DFT results

## BeCa<sub>3</sub>N<sub>2</sub>O [P4/mmm]
DFT (LDA) results
average volume per atom: 13.6 Å³ per atom

## Mg2CdO3 [P-3m1], -0.8% biaxial strain in the (10-10) plane
DFT (LDA) results
average volume per atom: 10.2 Å³ per atom

## AlRbPH [P6<sub>3</sub>mc]
DFT (LDA) results
average volume per atom: 20.6 Å³ per atom

## Ca<sub>3</sub>SiO [Imma]
DFT-r2SCAN results
average volume per atom: 20.7 Å³ per atom
measured: Ca3SiO (Pnma): volume 20.98 Å³/atom (diffraction)

## YLaMg<sub>4</sub> [F-43m]
HSEsol results
average volume per atom: 26.7 Å³ per atom

## SnAlV<sub>3</sub>Nb<sub>3</sub> [R3]
DFT-r2SCAN results
average volume per atom: 16.3 Å³ per atom

## CaMg6Y [P4/mmm]
DFT-r2SCAN results
average volume per atom: 26.2 Å³ per atom

## AlIn<sub>3</sub>O<sub>6</sub> [R-3]
MACE-MPA-0 (machine-learned potential) results
average volume per atom: 12.2 Å³ per atom

## TiCu2Al [Fm-3m], -1.5% uniaxial strain along [110]
DFT-PBEsol results
average volume per atom: 13.1 Å³ per atom
measured: unstrained TiCu2Al (Fm-3m): volume 13.66 Å³/atom (diffraction)

## Be<sub>3</sub>CdSe<sub>3</sub>Te [R3m]
DFT-HSE06 results
average volume per atom: 21.1 Å³ per atom

## lithium aluminum bismuth oxide LiAl2BiO6 [R3, No. 146]
r²SCAN+D3(BJ) results
average volume per atom: 9.8 Å³ per atom

## Sn<sub>2</sub>CdPbSe<sub>4</sub> [C2/m]
DFT-PBEsol results
average volume per atom: 25.9 Å³ per atom

## Ag2N2C2SO [Pm]
rVV10 results
average volume per atom: 17.4 Å³ per atom

## Al<sub>2</sub>Pt<sub>2</sub>LaZn [P-3m1]
DFT-r2SCAN results
average volume per atom: 19.0 Å³ per atom

## Ga<sub>2</sub>SeS [P3m1], uniaxially strained by +1% along [1-100]
HSE06+D3(BJ) results
average volume per atom: 22.3 Å³ per atom

## Al<sub>2</sub>GaInN<sub>4</sub> [P-42m], (110)-plane biaxial strain: +2.4%
DFT-r2SCAN results
average volume per atom: 12.3 Å³ per atom

## CdSc3O [Pm-3m]
DFT-PBEsol results
average volume per atom: 16.9 Å³ per atom

## RuCo2Al3 [P4/mmm]
MS-PBEl results
average volume per atom: 12.1 Å³ per atom

## TiN [P-62m]
DFT-r2SCAN results
average volume per atom: 10.5 Å³ per atom
measured: TiN (Fm-3m): volume 9.49 Å³/atom (diffraction)

## NiIrW<sub>2</sub> [P4/mmm]
DFT (LDA) results
average volume per atom: 13.6 Å³ per atom

## SnCdPb<sub>2</sub>Se<sub>4</sub> [R-3m]
DFT-r2SCAN results
average volume per atom: 27.2 Å³ per atom

## PdZrGeSi [Pmn2<sub>1</sub>]
optPBE-vdW results
average volume per atom: 17.3 Å³ per atom

## PdTi<sub>2</sub>Si<sub>2</sub> [Immm]
mBEEF results
average volume per atom: 14.7 Å³ per atom

## Sn<sub>4</sub>NiPd [P4/mmm], at 2 GPa
r²SCAN+rVV10 results
average volume per atom: 20.7 Å³ per atom

## AlB2P3 [P3m1]
DFT-HSE06 results
average volume per atom: 14.3 Å³ per atom

## Ga<sub>3</sub>Co<sub>2</sub> [P-3m1]
SevenNet-l3i5 (machine-learned potential) results
average volume per atom: 13.9 Å³ per atom

## Hg<sub>5</sub>S<sub>2</sub>Te<sub>3</sub> [R3m]
DFT-r2SCAN results
average volume per atom: 31.6 Å³ per atom

## CdHg2Zn2Se5 [R3m]
PET-OMAD-S (machine-learned potential) results
average volume per atom: 26.0 Å³ per atom

## AlScN<sub>2</sub> [R3m]
PET-MAD-S 1.6 (machine-learned potential) results
average volume per atom: 12.4 Å³ per atom

## PtSr<sub>2</sub>I [P2<sub>1</sub>/m]
DFT-HSE06 results
average volume per atom: 33.3 Å³ per atom

## Al<sub>4</sub>Ga<sub>3</sub>InAs<sub>8</sub> [R3m]
HISS results
average volume per atom: 23.2 Å³ per atom

## CdZn<sub>2</sub>MgCa [I-4m2]
rVV10 results
average volume per atom: 22.5 Å³ per atom